Q: What does PBE give for a (101)-oriented CdIn2Se4 surface in I-42m, no. 121 (film thickness 5.3 Å)?
A: The average nearest-neighbour interatomic distance is 2.531 Å, the slab thickness between the outermost nuclei is 4.283 Å and the shortest interatomic distance d_min is 2.474 Å.

Q: What does optB88-vdW give for Sb replacing Te (SbTe) in Ti3Se4Te2 in P-3m1, no. 164 (1 in every 8 substituted) (remark: doubtful: it includes the strain energy of another functional's geometry)?
A: The substitution energy is 1.1 eV.

Q: What does PBE+D3(BJ) give for the neutral Se vacancy (VSe) (next to 1 Hf and 2 Zr) in Hf2ZrSe6 in C2/m, no. 12 (27 atoms/cell) (remark: doubtful)?
A: The net spin magnetic moment per cell is 0.274 μB and the maximum spin magnetic moment on a single atom is 0.071 μB.

Q: What does PBEsol give for the (11-20) surface of Ga2TeSe in R-3m (7.9 Å film)?
A: The E_vac − EF is 4.6 eV.

Q: What does r2SCAN give for YInO3 in Pm, no. 6 (remark: doubtful)?
A: The harmonic mean of the directional hole effective masses is 1.616 m0.

Task: estimate the vdW-DF-C09 result for the (010) surface of AlB3N3P in Cm (5.6 Å film).
Answer: ionization potential 5.4 eV

Q: What does PET-OMat-S (machine-learned potential) give for La2Al3Ru in R-3m?
A: The atomic volume is 21 Å³ per atom.

Task: estimate the MACE-MPA-0 (machine-learned potential) result for neutral interstitial N (N_i) in V2NbN3 in P-6m2, no. 187 (24-atom supercell, referenced to the pure elements).
Answer: formation enthalpy 2.4 eV

Q: What does PBEsol give for the (100) surface of Nb4CN2 in I-4m2 (4.4 Å film)?
A: The electronic density of states near the Fermi level (within about 0.2 eV) is 0.612 states/eV per atom.

Q: What does PBE give for a sheet of HfZrS3Se?
A: The ionization potential is 5.9 eV.

Q: What does GFN1-xTB (tight binding) give for a sheet of TaNbMo2S8?
A: The computed band gap is 0.0 eV.

Experiment gives SnSb2Te4 (R-3m) a = 4.298, c = 41.57 Å (X-ray diffraction) and a density of 6.493 g/cm³ (trigonal, calculated from lattice parameters).
Q: What does r²SCAN+rVV10 give for SnSb2Te4 in R-3m, no. 166?
A: The unit-cell edge length a is 4.341 Å, the unit-cell parameter c is 42.07 Å, the calculated density is 6.333 g cm⁻³, the average nearest-neighbour interatomic distance is 3.063 Å and the mean spacing of neighbouring layers is 14.02 Å.

Task: estimate the PBE result for a (010)-oriented Sn2Ge3SeTe4 surface in Cm, no. 8 (film thickness 4.2 Å) (remark: doubtful: the k-mesh, or the interpolation on it, may be too coarse).
Answer: electron affinity χ 3.9 eV

Q: What does PBE give for a (010)-oriented MgCd2ZnTe4 surface in Cm, no. 8 (film thickness 4.6 Å)?
A: The electron affinity χ is 3.3 eV.

Task: estimate the PBE result for Zr replacing Hf (ZrHf) in HfTi2C3 in P-3m1, no. 164 (1 in every 4 substituted).
Answer: electronic density of states near the Fermi level (within about 0.4 eV) 0.159 states/eV per atom

Q: What does r2SCAN give for a neutral N vacancy in Sr2BN2Br in R-3m (24-atom cell)?
A: The net spin magnetic moment per cell is 1 μB and the maximum spin magnetic moment on a single atom is 0.093 μB.

Q: What does PBEsol give for a (100) film of ordered GaAs0.4Sb0.6 (parent-cubic {110} orientation, thickness of about 8 Å, with replacement of the outermost arsenic by nitrogen)?
A: The ionization potential is 4.7 eV.

Task: estimate the r²SCAN+rVV10 result for Ga replacing Mn (GaMn) in H4FeMnO4 in P2/m, no. 10 (1 in every 4 substituted) (remark: not the ground state).
Answer: computed largest spacing between adjacent energy levels near the Fermi level 1.039 eV and computed E_gap (HOMO-LUMO) 0.000 eV

Q: What does MACE-MPA-0 (machine-learned potential) give for ordered Sn0.5Si0.5O2 in P2_1/c, no. 14?
A: The atomic volume is 10 Å³ per atom.

As measured, ZnF2 (P42/mnm) has a band gap of 7.0 eV.
Task: estimate the LDA result for rutile ZnF2 in P4_2/mnm, no. 136.
Answer: computed band gap 3.4 eV

Q: What does PBEsol give for the neutral Si vacancy (VSi) (site 1 of 5) in SnSi5C6 in P3m1, no. 156 (48 atoms/cell)?
A: The average displacement of first-nearest-neighbor atoms away from the defect site is 0.242 Å and the greatest distance moved by any host atom is 0.282 Å.

Q: What does PBEsol+D3 give for Hg replacing Al (HgAl) (site 4 of 4) in GaAl2N3 in Cm, no. 8 (1 in every 12 substituted) (remark: doubtful: it includes the strain energy of another functional's geometry)?
A: The substitution energy is 6.7 eV.

Q: What does LDA give for a neutral H interstitial defect (H_i) in GeSi2N4 in Imma, no. 74 (28-atom supercell, referenced to the pure elements) (remark: doubtful: it includes the strain energy of another functional's geometry)?
A: The formation enthalpy is 2.2 eV.

Task: estimate the PET-MAD-S 1.6 (machine-learned potential) result for Sn2SiGe3 in Cmc21.
Answer: heat of formation 0.0 eV/atom